DFT results

Ba2MgWSe6 (Fm-3m) was studied in DFT (PBEsol), where its shear modulus (Hill average) equals 15.94 GPa, its Young's modulus (Hill average) equals 43.77 GPa, its elastic constant C11 equals 78.71 GPa, its elastic constant C12 equals 46.64 GPa, its elastic constant C44 equals 15.88 GPa and its Poisson's ratio (Hill average) equals 0.373.
Within PET-OMAD-S (machine-learned potential), Mg4Ag3PdSb4 (P-43m) is found to have a shear modulus (Hill average) of 20.68 GPa, a Young's modulus (Hill average) of 56.20 GPa, a highest zone-centre vibration of the computed cell of 212.3 cm⁻¹, an energy of mixing from MgPdSb and MgAgSb in the F-43m structure of -4.768 meV/atom, a Poisson's ratio (Hill average) of 0.359 and a longitudinal speed of sound in a polycrystal of 3.840 km/s.
KNaTe (P4/nmm) was studied in PET-OMAD-S (machine-learned potential), where its shear modulus (Hill average) equals 9.10 GPa, its Young's modulus (Hill average) equals 23.04 GPa, its elastic constant C11 equals 29.38 GPa, its elastic constant C12 equals 5.54 GPa, its elastic constant C13 equals 12.87 GPa and its elastic constant C33 equals 27.18 GPa.
rock-salt SrO (Fm-3m) (at 3 GPa) was studied in DFT (PBEsol), where its shear modulus (Hill average) equals 63.37 GPa, its Young's modulus (Hill average) equals 158.8 GPa, its elastic constant C11 equals 215.8 GPa, its elastic constant C12 equals 52.98 GPa and its elastic constant C44 equals 53.55 GPa. In experiments on SrO (Fm-3m) at ambient pressure, the shear modulus is 58.7 GPa (300 K, Hill average of single-crystal elastic constants), the C11 is 172.6 GPa (single crystal, 200 K) and the C44 is 56 GPa (single crystal, single-crystal ultrasonics). In experiments on SrO (cubic, Fm-3m) at ambient pressure, the Young's modulus is 143 GPa (polycrystal, 293 K, isotropic average from single-crystal data). In experiments on SrO (rocksalt, Fm-3m) at ambient pressure, the C12 is 46 GPa.
SiGe (R-3m) was studied in DFT (PBEsol), where its shear modulus (Hill average) equals 56.38 GPa, its Young's modulus (Hill average) equals 137.4 GPa, its elastic constant C11 equals 164.6 GPa, its elastic constant C12 equals 44.73 GPa and its elastic constant C13 equals 35.23 GPa.
Within DFT (PBEsol), GaB$_{2}$P$_{3}$ (P3m1, No. 156) is found to have a shear modulus (Hill average) of 85.88 GPa, a Young's modulus (Hill average) of 209.1 GPa, an elastic constant C11 of 227.8 GPa, an elastic constant C12 of 55.55 GPa, an elastic constant C13 of 60.29 GPa and an elastic constant C33 of 314.7 GPa.
Within DFT (PBEsol), InScAl$_{2}$N$_{4}$ (I$\bar{4}$, No. 82) is found to have a shear modulus (Hill average) of 70.73 GPa, a Young's modulus (Hill average) of 186.2 GPa, an elastic constant C11 of 232.1 GPa, an elastic constant C12 of 140.2 GPa and an elastic constant C13 of 143.8 GPa.
ScY2GaN4 (R-3m) was studied in DFT (PBEsol), where its shear modulus (Hill average) equals 86.77 GPa, its Young's modulus (Hill average) equals 225.5 GPa, its elastic constant C11 equals 334.2 GPa, its elastic constant C12 equals 132.8 GPa and its elastic constant C13 equals 97.80 GPa.